First-principles data

Calculations on post-aragonite CaCO3 [Pmmn] with M08-HX yield a calculated direct gap Eg,dir of 9.713 eV.
Calculations on orthorhombic C3H5As3O8 [Cmc2_1, no. 36] with evGW0@PBEsol yield a calculated direct gap Eg,dir of 4.632 eV.
With HSE06+D3, we obtain for monoclinic Sb2AsS2 [C2/m, no. 12] (+1.5% biaxial strain in the (001) plane) a calculated direct gap Eg,dir of 0.757 eV, a strain energy Es of 2.333 meV/atom and an average in-plane normal stress (+ tensile, − compressive) of 1.051 GPa.
Calculations on hexagonal CHCl3 (chloroform) [P6_3, no. 173] (at 3 GPa) with HSE06+D3 yield a calculated direct gap Eg,dir of 6.681 eV and a reciprocal of the direction-averaged inverse hole effective mass of 2.905 m0.
Calculations on MgCuGaTe3 [Cm] with B1WC yield a calculated direct gap Eg,dir of 1.271 eV.
Calculations on tetragonal bismuth oxybromide [P4/nmm, no. 129] with evGW0@r²SCAN yield a calculated direct gap Eg,dir of 4.133 eV and a median energy of optical excitations of 7.387 eV. Measurements on BiOBr (P4/nmm) find a smallest direct gap of 3.0 eV (293 K, optical absorption).
Calculations on monoclinic CdLi2Te2 [P2_1/m, no. 11] (at 0.5 GPa) with r2SCAN yield a calculated direct gap Eg,dir of 0.865 eV.
With HSE06, we obtain for rhombohedral Al5In2As4Sb3 [R3m, no. 160] a calculated direct gap Eg,dir of 0.381 eV.
Calculations on monoclinic Ti2PbBaO6 [Cm, no. 8] with HSEsol yield a calculated direct gap Eg,dir of 3.734 eV.
Calculations on rhombohedral PtHf2Te6 [R-3, no. 148] with HSE06+D3(BJ) yield a calculated direct gap Eg,dir of 0.723 eV.
Calculations on rhombohedral InKCl3 [R3, no. 146] with LDA yield a calculated direct gap Eg,dir of 2.066 eV.
With HSE06, we obtain for α-lead dioxide [Pbcn, no. 60] (at 4 GPa) a calculated direct gap Eg,dir of 0.369 eV.
With GLLB-SC, we obtain for monoclinic SO3 (sulfur trioxide) [P2_1/c, no. 14] (+2% uniaxial strain along [001], other dimensions held) a calculated direct gap Eg,dir of 9.018 eV.
Calculations on monoclinic aluminum niobate with PBE0@PBE yield a calculated direct gap Eg,dir of 6.497 eV.
With HSE06, we obtain for monoclinic Ga2Tl2S3Te [Pm, no. 6] a calculated direct gap Eg,dir of 1.001 eV.
Calculations on monoclinic FeKSe2 [C2/c, no. 15] (+1.5% biaxial strain in the (001) plane) with AM05 yield a calculated direct gap Eg,dir of 0.665 eV.
With HSE06, we obtain for orthorhombic SnScF5 [Immm, no. 71] a calculated direct gap Eg,dir of 5.120 eV.
With optPBE-vdW, we obtain for triclinic C6H4ClN3 [P-1, no. 2] a calculated direct gap Eg,dir of 2.791 eV.
Calculations on cubic RuMg2H6 [Fm-3m, no. 225] (at 12 GPa) with DD-RSH-CAM (remark: doubtful: the k-points may have missed a band edge, or a crossing of bands) yield a calculated direct gap Eg,dir of 5.587 eV.
With HLE17, we obtain for Li3AcSb2 [P-3m1] a calculated direct gap Eg,dir of 1.215 eV.
Calculations on YAgO2 [P63/mmc] with mBJ yield a calculated direct gap Eg,dir of 3.898 eV.
Calculations on rhombohedral In4Ca2SrO9 [R32, no. 155] with evGW0@r²SCAN yield a calculated direct gap Eg,dir of 3.209 eV.
With r²SCAN0, we obtain for alpha-bismuth ferrite (+5.4% shear strain between [1-100] and [11-20]) a calculated direct gap Eg,dir of 4.769 eV and a maximum site-projected spin moment of 4.152 Bohr magnetons. Experimentally, unstrained BiFeO3 (rhombohedrally distorted perovskite, R3c) has an ordered moment of 4.11 μB (single crystal, for Fe).
Calculations on Na2UO4 [Cmmm] with HSE06 yield a calculated direct gap Eg,dir of 4.068 eV.
Calculations on cubic Ga3AlAu4Zr4 [P-43m, no. 215] (+3% uniaxial strain along [001]) with r²SCANh yield a calculated direct gap Eg,dir of 1.064 eV and a median energy of optical excitations of 3.115 eV.
Calculations on rhombohedral TiSHCl [R3m, no. 160] with HSE06+D3 yield a calculated direct gap Eg,dir of 2.346 eV and a median energy of optical excitations of 5.671 eV.
With PBEsol, we obtain for trigonal Bi2UO6 [P-3m1, no. 164] (+3% biaxial strain in the (0001) plane, other dimensions held) a calculated direct gap Eg,dir of 1.754 eV.
Calculations on orthorhombic B3Al4As6Sb [Imm2, no. 44] with HSE06 yield a calculated direct gap Eg,dir of 0.625 eV.
Calculations on MgCd3S4 [P21/m] with HSEsol yield a calculated direct gap Eg,dir of 1.625 eV.
With rev-vdW-DF2, we obtain for hexagonal MoSe2 (molybdenum diselenide) [P-6m2, no. 187] a calculated direct gap Eg,dir of 1.484 eV. Experimentally, MoSe2 (2H, P63/mmc) has a smallest direct gap of 1.6 eV.
With HSE06+D3, we obtain for triclinic IBr3 [P-1, no. 2] (at 1 GPa) a calculated direct gap Eg,dir of 2.080 eV and a reciprocal of the direction-averaged inverse hole effective mass of 1.661 m0.
With CAM-B3LYP, we obtain for orthorhombic CdLaCsSe3 [Cmcm, no. 63] a calculated direct gap Eg,dir of 5.868 eV.